When a (0001)-oriented surface of lithium chlorate (LiClO₃) [#148] is calculated with band alignment in G0W0 (on r2SCAN's bands), the ionization energy (G0W0) is 8.48 eV and the depth of the G0W0 conduction band minimum below the vacuum level at the most stable surface is -0.10 eV. We ran r2SCAN on LaPtGe [#62] (spin-unpolarized) and found that its V/N is 21.8 Å³ per atom. When LaMgI5 [Cmcm] is calculated with HSE06, the theoretical bandgap energy is 2.65 eV. When NiHf₂S₆ [#164] is calculated with r2SCAN+rVV10, the formation energy is -1.27 eV atom⁻¹. We ran r2SCAN ΔSCF with a full core hole on the F–Si–O–Si(CH₂)(O)–F surface dimer (strain ε = +2%) and found that its shift of the oxygen 1s core level is -0.20 eV and its Si 2p chemical shift for the right-hand atom is 2.92 eV. We ran r2SCAN on NdMnPO [#129] (remark: 4f moments left out) and found that its magnetic moment is 0.00 Bohr magnetons per atom. We ran r2SCAN+rVV10 on CuAlGeSe₄ [#82] and found that its V/N is 23.3 Å³ per atom. When calcite-type indium orthoborate is calculated with r2SCAN, the electron DOS mass is 0.45 m0, the lightest principal electron mass is 0.39 m0, the m*e along the heaviest axis is 0.63 m0, the interband spacing to the next-higher band at the electron band edge is 3.58 eV, the valence-band DOS effective mass is 6.53 m0 and the effective hole mass mh* along the direction of smallest mass is 1.39 m0. We ran r2SCAN on NaMgH3 [R-3] and found that its ρ_calc is 1.41 g/cm³, its formation energy ΔEcp relative to the most competing phases is 15 meV/atom and its cohesive energy per atom is 2.24 eV atom⁻¹. When a (103)-oriented surface of ThNi₂Si₂ [#139] is calculated with RPBE, the adsorption energy of intact N₂ (RPBE) is -0.26 eV. When a (110)-oriented surface of β-lutetium pyrosilicate (against: SiC) is calculated with band alignment (HSE06, as a correction to r2SCAN), the electron barrier height Φe from cubic SiC calculated with HSE06 is 2.68 eV, the HSE06 valence band offset (hole barrier) from cubic SiC is 1.63 eV and the HSE06 minimum band offset with respect to cubic SiC is 1.63 eV. Experiment gives MgGeO3 (Pbca) an optical gap of 5.68 eV (polycrystal, 295 K, diffuse reflectance). When ilmenite-type magnesium metagermanate is calculated with HSE06, the theoretical bandgap energy is 5.94 eV. We ran r2SCAN on a (001)-oriented surface of nickel disulfide (NiS₂) [#58] and found that its E_surf is 0.74 J/m². We ran HSE (33% exact exchange) defect and phase energies in mass action on ZnSe with 7% ZnS, doped with 10^16.35 cm⁻³ N, grown at 1000 °C with anion share 0.18 (remark: in holes, at the solubility limit) and found that its log10 of the doping limit in cm⁻³ is 16.53. When a (111)-oriented surface of KPt₂ [#227] is calculated with PBE, the workfunction is 2.61 eV. When LiDySe2 [R-3m] is calculated with r2SCAN, the formation energy is -1.96 eV atom⁻¹.